Calculated properties

## AlGa3In2N6 [Cm], -1.5% (001) biaxial strain
SevenNet-l3i5 (machine-learned potential) results
V/N: 12.7 A^3/atom

## Zn2Cu3Ca [Cmmm]
PET-MAD-S 1.6 (machine-learned potential) results
V/N: 15.5 A^3/atom

## GaInSSe [P3m1]
PBE+D3(BJ) results
V/N: 25.2 A^3/atom

## Pt6Ge2Si [P-62m]
PBE results
V/N: 15.5 A^3/atom

## Bi2TiS6 [Fdd2]
LDA results
remark: doubtful: it relaxed to a cell whose proportions differ from the given one's by over 8%
V/N: 27.8 A^3/atom

## NbTaAl2S8 [C2]
MACE-MPA-0 (machine-learned potential) results
V/N: 27.9 A^3/atom

## TiSi2TaC4 [P3m1], +3% uniaxial strain along [0001]
MACE-MPA-0 (machine-learned potential) results
V/N: 12.3 A^3/atom

## AlBNAs [R3m]
PBE+D3(BJ) results
V/N: 12.4 A^3/atom

## In2Sc5N7 [I-4m2]
PET-OMat-S (machine-learned potential) results
V/N: 15.1 A^3/atom

## Si4GeCSn2 [Pm]
PBEsol results
V/N: 20.8 A^3/atom

## Na2TaNbO6 [Pmm2], at 12 GPa
LAK results
V/N: 12.0 A^3/atom

## NbZr2N3 [P-3m1]
PET-MAD-S 1.6 (machine-learned potential) results
V/N: 11.7 A^3/atom

## AuRbC2N2 [R-3]
PBE results
V/N: 27.3 A^3/atom
experiment: AuRbC2N2 (C2/c): volume 22.07 Å³/atom (diffraction)

## Zn2CaSb2 [P-3m1]
PET-MAD-S 1.6 (machine-learned potential) results
V/N: 25.5 A^3/atom
experiment: volume 25.50 Å³/atom (diffraction)

## Co2NiCu2 [Imm2], +1% biaxial strain in the (010) plane
EAM (force field) results
V/N: 11.4 A^3/atom

## FeMn2O3 [P-3m1]
SevenNet-l3i5 (machine-learned potential) results
V/N: 11.4 A^3/atom

## fluorite-type CoSi2 [Fm-3m]
PBE results
V/N: 12.9 A^3/atom
experiment: volume 12.87 Å³/atom (diffraction)

## rhombohedral CsGeCl3 [R3m]
SevenNet-l3i5 (machine-learned potential) results
V/N: 34.7 A^3/atom

## hcp Nb [P63/mmc]
RPBE results
V/N: 19.0 A^3/atom
experiment: Nb (Im-3m): volume 18.56 Å³/atom (diffraction)

## AlInCu2O4 [C2/m], +0.8% strain applied along the [010] axis
PET-MAD-S 1.6 (machine-learned potential) results
V/N: 11.8 A^3/atom

## CdNa [Pmmn]
WC results
V/N: 23.9 A^3/atom

## SnPbK2Cl6 [P4/mmm]
r2SCAN results
V/N: 34.9 A^3/atom

## Ti2CaBaO6 [Fm-3m], +1.5% (111) biaxial strain
r2SCAN+SOC results
V/N: 12.4 A^3/atom

## rock-salt LaTe [Fm-3m]
LDA results
V/N: 32.3 A^3/atom
experiment: volume 32.91 Å³/atom (diffraction)